Computed values

thortveitite-type Ca2As2O7 | r²SCAN | bulk modulus K: 88 GPa
Cu5 Li2 O14 Si4 (space group P-1) | r²SCAN+U | bulk modulus K: 84 GPa
Bi1 S1 Sb1 Te2 (space group R3m) | r²SCAN+rVV10 | bulk modulus K: 31 GPa
Ba4 Nd4 O15 Pt1 Zn3 (space group P6_3mc) | r²SCAN+rVV10 | bulk modulus K: 115 GPa
WC-type NbN | r²SCAN | bulk modulus K: 332 GPa; vs lab value: NbN (hexagonal epsilon, P63/mmc): bulk modulus = 373 GPa (ceramic, 300 K, ultrasonic measurements)
B3 Mo1 Nb1 (space group Cmcm) | r²SCAN | bulk modulus K: 307 GPa
Al2 Ge2 O7 (space group C2/c) | r²SCAN+rVV10 | bulk modulus K: 121 GPa
In1 Pb4 Te5 (space group I4/mmm) | r²SCAN | bulk modulus K: 42 GPa
B19 MoIr | r²SCAN | bulk modulus K: 332 GPa
Y3Ni4Ga4 (space group Immm) | r²SCAN | bulk modulus K: 108 GPa
Al4 Ta2 Zr1 (space group I4/mmm) | r²SCAN | bulk modulus K: 145 GPa
Ni5 Se2 Sn1 (space group I4/mmm) | GGA-PBEsol | bulk modulus K: 52 GPa
Zr5Si2Bi (space group I4/mcm) | r²SCAN | bulk modulus K: 122 GPa
Cd2 S3 Zn1 (space group Cc) | r²SCAN+rVV10 | bulk modulus K: 68 GPa
F4 Mg1 Tl2 (space group I4/mmm) | r²SCAN | bulk modulus K: 44 GPa
O7 P2 V1 (space group C2/c) | r²SCAN+U | bulk modulus K: 33 GPa
C4 Sc5 Ta1 (space group C2/m) | r²SCAN | bulk modulus K: 132 GPa
B1 Cr1 O4 Sr1 (space group Pnma) | r²SCAN+U | bulk modulus K: 132 GPa
TiMo2B2 (space group P4/mbm) | r²SCAN | bulk modulus K: 280 GPa
Pt3Au (space group Pm-3m) | r²SCAN | bulk modulus K: 240 GPa
Ga1 S1 (space group R-3m) | r²SCAN+rVV10 | bulk modulus K: 36 GPa; vs lab value: Ga1 S1 (P63/mmc): bulk modulus = 37 GPa
Cd2 Cu1 Zr1 (space group I4/mmm) | r²SCAN | bulk modulus K: 99 GPa
B2 Fe1 Mn2 (space group P4/mbm) | r²SCAN | bulk modulus K: 222 GPa
C2 Zr3 (space group R-3m) | r²SCAN+rVV10 | bulk modulus K: 147 GPa